SnBr4 (tetrabromostannane) (P21/c) by rev-vdW-DF2 -> volume 36 Å³ per atom; vs observed: volume = 38.96 Å³/atom (diffraction)
GaAl5P3As3 (P3m1), -1% biaxial strain in the (0001) plane by r²SCAN -> volume 21 Å³ per atom
Mo2S3Se3Ti (P3m1) by GFN1-xTB (tight binding) (remark: doubtful: it relaxed to a cell whose proportions differ from the given one's by over 8%) -> lowest optical phonon at the zone centre (negative if imaginary) 11.38 cm⁻¹
InGa5P6 (Cm) by PBEsol -> electron effective mass 0.17 electron masses
AlC2Ti3 (P63/mmc) by PET-OMat-S (machine-learned potential) -> formation energy -0.8 eV per atom
cubic barium metatitanate by PBEsol -> Poisson's ratio (Hill average) 0.234, longitudinal speed of sound in a polycrystal 7.362 km/s, transverse speed of sound in a polycrystal 4.341 km/s, elastic Debye temperature 616.5 K; vs observed: BaTiO3 (P4mm): Poisson's ratio = 0.31 (ceramic, density 5.5 g/cm3), longitudinal speed of sound = 5470 m/s (298 K, poled ceramic, along poling axis, constant D (piezoelectrically stiffened)), transverse speed of sound = 2.9 km/s
MoO6W (P4/n), +1.5% biaxial strain parallel to (001) by TPSS -> energy relative to the unstrained cell 1.245 meV/atom, mean in-plane stress, positive in tension 2.677 GPa
LaLuSn6 (P4/mmm) by SevenNet-0 (machine-learned potential) -> shear modulus (Hill average) 6.57 GPa, Young's modulus (Hill average) 18.97 GPa, elastic constant C11 58.17 GPa, elastic constant C12 56.56 GPa, elastic constant C13 51.57 GPa, elastic constant C33 65.23 GPa
Al4CoCuNi2 (Pmmm) by PET-OMat-S (machine-learned potential) -> bulk modulus 150 GPa
Nowotny–Juza lithium zinc phosphide, under uniaxial strain of +1% in the [001] direction, other dimensions fixed by PBEsol (remark: doubtful) -> uniaxial stress, positive in tension 1.222 GPa
N7NbTi6 (R-3m) by r²SCAN -> density of states within about 0.4 eV of the Fermi level 0.422 states/eV per atom
NaNbO3 (sodium metaniobate) (R3m) by PBE -> volume 13 Å³ per atom; vs observed: NaNbO3 (Pbcm): volume = 11.88 Å³/atom (diffraction)
HfO8TiZr2 (P2), 1.5 GPa by PBEsol (remark: doubtful) -> hole mass (harmonic mean over directions) 2.833 m_e
LaO6Sc2Y (R32) by PBE -> formation energy -3.5 eV per atom
Cu2GaInO4 (P-3m1) by RPBE (remark: doubtful: the gap is so narrow that the bands may be inverted) -> hole mass (harmonic mean over directions) 3.443 m_e
cubic potassium metaniobate by PBE -> calculated smallest direct gap 2.172 eV
CoNi3Si8 (C2/m), +1% biaxial strain parallel to (100) by GFN1-xTB (tight binding) -> energy relative to the unstrained cell 1.355 meV/atom, mean in-plane stress, positive in tension 1.416 GPa
BaCl4Sr (P4/mmm) by TPSS (remark: doubtful) -> electron effective mass 0.54 electron masses
Mg2STe (P3m1), +2% biaxial strain parallel to (11-20) by PBEsol -> lowest optical phonon at the zone centre (negative if imaginary) 59.57 cm⁻¹
O4SiSn (P-4m2) by WC -> hole mass (harmonic mean over directions) 1.432 m_e
Co2NiSi3V3 (P3m1) by MACE-MPA-0 (machine-learned potential) -> elastic constant C44 55.54 GPa, Poisson's ratio (Hill average) 0.334, longitudinal speed of sound in a polycrystal 6.120 km/s, transverse speed of sound in a polycrystal 3.057 km/s, elastic Debye temperature 427.3 K
CSW (C2/m), 10 GPa by PBE -> density of states within about 0.2 eV of the Fermi level 0.386 states/eV per atom
cubic perovskite calcium metastannate, 10 GPa by PBEsol -> volume 12 Å³ per atom; vs observed: CaSnO3 (Pm-3m) at ambient pressure: volume = 10.97 Å³/atom (diffraction)
Hf4C3N (Cmmm) by PBEsol -> density of states within about 0.2 eV of the Fermi level 0.166 states/eV per atom
CrN3Ti2 (P-3m1) by PBEsol -> density of states within about 0.2 eV of the Fermi level 0.500 states/eV per atom, spin polarisation near the Fermi level 16.11 %, largest spin moment on one atom 2.120 μB
AlAs3Ga2 (P3m1) by PBE -> bulk modulus 65 GPa
La2YScO6 (Amm2) by LDA -> electron effective mass 0.98 electron masses
In5Al2P2As5 (R3m) by LDA -> formation energy -0.3 eV per atom
SiO2 (silicon(IV) oxide) (Ima2), +0.5% biaxial strain parallel to (001) by Tersoff (force field) -> energy relative to the unstrained cell 0.371 meV/atom, mean in-plane stress, positive in tension 0.625 GPa
TmFe8CoGe2 (I41/amd) by PBE -> formation energy -0.1 eV per atom
CHfNW (P4/mmm) by SevenNet-l3i5 (machine-learned potential) -> formation energy -0.6 eV per atom
C2VW (Pmm2), same cell size and shape as TaWC2 by r²SCAN -> density of states within about 0.2 eV of the Fermi level 0.830 states/eV per atom, mean Fermi velocity 2.622 10⁵ m/s